Calculated properties

Formula & Symmetry & Case & Functional & Remark & Result & experimental value \\
\hline
fergusonite-type neodymium tantalate & - & - & DFT (r2SCAN) & - & static dielectric constant 20 & static permittivity 18.7 (M-type fergusonite, I2/a, ceramic, 300 K, infrared reflectivity fit) \\
tetragonal SnSrCs$_2$O$_4$ & I-4 & - & hybrid DFT (HSE06) & - & calculated band gap 4.2 eV & - \\
monoclinic Al$_{14}$Cu$_{14}$TeS$_{27}$ & Pm & spin-restricted & DFT (r2SCAN) & - & formation energy -0.9 eV/atom & - \\
(010)-oriented orthorhombic Au$_3$Ta$_7$Ti$_2$Hf$_3$ surface & Cmmm & - & DFT-PBEsol & - & surface energy 1.6 J/m2 & - \\
monoclinic CdPbBr$_4$ & P2/c & - & a hybrid's calculation of manganese's light (HSE06 ΔSCF on r2SCAN+U's structure, scaled to measurement) & - & energy of Mn²⁺'s emission 2.01 eV & - \\
VCrB3 & Cmcm & - & DFT (r2SCAN) & - & formation energy -0.6 eV/atom & - \\
orthorhombic Sn$_2$InTe$_2$I & Cmcm & - & r2SCAN+rVV10 & - & density 6.15 g/cm³; energy above competing phases 41 meV/atom; cohesive energy 3.00 eV/atom & - \\
hexagonal Be$_3$K$_2$P$_3$ & P6$_3$/mcm & - & a learned potential, on a structure that the potential relaxed and DFT didn't & - & volume by a learned potential, on a structure that it relaxed and DFT didn't 22.74 Å³ per atom; formation energy by a learned potential, on a structure that it relaxed and DFT didn't -0.320 eV per atom; energy above rivals by a learned potential, on a structure that it relaxed and DFT didn't 206 meV per atom & - \\
tetragonal SrBaSF$_2$ & I4mm & - & DFT (r2SCAN) & - & formation energy -3.4 eV/atom & - \\
YNiP2 & I-4m2 & (116) surface, no spin & DFT (r2SCAN) & - & surface energy 1.4 J/m2 & - \\
tetragonal BeCa$_2$Sb$_2$ & I-42d & - & hybrid DFT (HSE06) & - & calculated band gap 0.7 eV & - \\
monoclinic NiMgO$_2$ & Pm & - & r2SCAN+U & - & calculated least direct gap 2.15 eV & - \\
(010)-oriented orthorhombic Au$_3$AgPt$_2$ surface & Cmcm & - & r2SCAN+rVV10 & - & work function 5.6 eV & - \\
europium nickel arsenide (EuNi$_{2}$As$_{2}$) & P4/nmm & (100) surface & RPBE & - & adsorption energy of O by RPBE -0.52 eV; adsorption energy of CO by RPBE -1.31 eV; adsorption energy of O less that of CO by RPBE 0.80 eV & - \\
layered lithium niobite & - & - & hybrid DFT (HSE06) & - & formation energy -2.5 eV/atom & - \\
(10-11)-oriented hexagonal Hf$_7$N surface & P6$_3$/mmc & - & DFT (r2SCAN) & - & surface energy 2.1 J/m2 & - \\
(001)-oriented orthorhombic TcTa$_2$B$_2$ surface & Pmmn & - & RPBE & on (001), with the saddle 0.10 eV below the gas & barrier to splitting gaseous N2 in RPBE 0.00 eV & - \\
monoclinic Ni$_6$Ge$_3$Sb & C2 & - & DFT (r2SCAN) & - & density 8.75 g/cm³; energy above competing phases 2 meV/atom; cohesive energy 4.47 eV/atom; states at Fermi level 0.58 per eV per atom & - \\
chalcopyrite silver aluminum sulfide & - & - & hybrid DFT (HSE06) & - & calculated least direct gap 3.19 eV & band gap 3.13 eV (chalcopyrite) \\
(01-15)-oriented rhombohedral silver tantalate surface & R-3c & - & DFT (r2SCAN) & - & surface energy 1.0 J/m2 & - \\
(11-20)-oriented trigonal Mg$_2$Sb$_4$SiI$_8$ surface & P3m1 & - & r2SCAN+rVV10 & - & surface energy 0.4 J/m2 & - \\
monoclinic Nb$_3$VO$_{22}$S$_4$ & P2 & - & r2SCAN+rVV10 & - & volume 13 Å³/atom & - \\
tetragonal Fe$_2$Ca$_3$Te$_2$O$_{12}$ & I4$_1$/acd & - & hybrid DFT (HSE06) & - & calculated least direct gap 3.94 eV & - \\
NaBiMo2O8 & I-4 & - & r2SCAN+rVV10 & - & density 5.89 g/cm³; energy above competing phases -39 meV/atom; cohesive energy 5.29 eV/atom & density 5.713 g/cm³ (scheelite-type, single crystal, calculated from X-ray cell) \\